Simulation summary

When manganese(II) telluride (space group P6₃/mmc, No. 194) is calculated with MACE-MPA-0 (machine-learned potential) (remark: not the ground state), the volume per atom is 23.9 Å3/atom. When MnTe (Fm-3m) is measured, the volume is 26.73 Å³/atom (diffraction).

When ordered Nb₀.₅Ta₀.₅ (space group P4/mmm, No. 123) is calculated with MACE-MPA-0 (machine-learned potential), the lowest ω_opt(Γ) (< 0 if imaginary) is 104.8 1/cm.

When a two-dimensional (2D) nanosheet of NbWTe₃S is calculated with WC, the WF is 5.03 eV.

We ran PBEsol on HfWO₅ (space group Pm, No. 6) and found that its shortest W–neighbor distance in the first coordination shell is 1.792 Å and its distance from tungsten to the furthest atom in its first coordination sphere is 2.073 Å.